1. Hf3S4 [Cmmm]: r²SCAN net magnetic moment 0.0 μB per atom
2. Ti3AlGeSi4 [Cmc21], (103) surface: r²SCAN surface energy 1.7 J/m²
3. NiP(0 1 0) [Pbca, no. 61], spin-paired calculation: r²SCAN work function 5.2 eV
4. ScHfW$_3$C$_5$ [Pmn2$_1$, no. 31]: r²SCAN bulk modulus 315 GPa
5. ScHf [P-6m2]: r²SCAN formation energy 0.0 eV per atom
6. BaSr$_{11}$Fe$_8$O$_{24}$ [P4mm, no. 99], point defect $\mathrm{O_{i}}$: r2SCAN+U volume that one added O atom takes up 0.1 Å³, change of the cell's net moment with one O atom added 0.99 μB, size of the change of volume on adding one O atom 0.1 Å³
7. Al3VO6 [R32]: r2SCAN+U calculated least direct gap 1.26 eV
8. Cu3Au-type MnPt$_3$(1 1 1): r²SCAN surface energy 1.8 J/m²
9. Mn5Co6Al [Cmmm]: r²SCAN largest atomic moment 2.97 μB, magnetisation 1.70 T, size of the spin polarisation at Fermi level 94 %, lead of parallel spins over the best other order 34 meV per magnetic atom
10. HgNb$_2$S$_4$ [R-3m, no. 166]: r2SCAN+rVV10 formation energy -1.1 eV per atom
11. In$_3$GaO$_6$ [R-3, no. 148]: r²SCAN net magnetic moment 0.0 μB per atom
12. Ti$_2$Ta$_{14}$WSi$_4$B$_{18}$ [Cmmm, no. 65]: r²SCAN calculated band gap 0.0 eV
13. Ti$_3$V$_5$Co$_8$Cu$_3$Si$_8$(1 2 1) [Pmm2, no. 25], spin-paired calculation: r²SCAN (remark: may be polar) surface energy 2.5 J/m²
14. SrCu$_2$Al(10-17) [R-3m, no. 166]: r²SCAN work function 3.2 eV
15. Al$_2$SiO$_2$N$_2$ [P4$_1$22, no. 91]: HSE calculated band gap 5.4 eV [experiment: Al2SiO2N2 (beta-sialon, P63/m): band gap 5.0 eV (ceramic)]
16. TaW2N3 [P3121]: r²SCAN calculated band gap 0.0 eV
17. NaSrSbSe$_3$ [P1, no. 1]: r2SCAN+rVV10 bulk modulus 28 GPa
18. TlAgZnGeS$_4$(1 0 1) [I-4, no. 82]: r2SCAN+rVV10 surface energy 0.3 J/m²
19. RhSeCl [R3m, no. 160]: r2SCAN+rVV10 volume 21 Å³ per atom
20. CaP$_2$O$_6$N$_2$H$_6$(0 1 1) [P2$_1$/c, no. 14]: r2SCAN+rVV10 surface energy 0.6 J/m²
21. Hf$_3$TaO$_6$ [Cmm2, no. 35]: r²SCAN density 12.47 g/cm³, cohesive energy 7.46 eV/atom, states at Fermi level 0.076 per eV per atom
22. Cu$_3$Al$_2$ [Cmcm, no. 63], slab: large: r²SCAN (remark: −1.23 eV on another face) adsorption energy of Cl by r2SCAN -0.94 eV
23. Pb$_3$HfO$_8$(1 0 0) [P2, no. 3]: r2SCAN+rVV10 semilocal ionisation energy 6.40 eV, semilocal electron affinity 5.44 eV
24. Pb$_5$Ti$_4$O$_{13}$ [C2, no. 5]: r2SCAN+rVV10 formation energy -2.5 eV per atom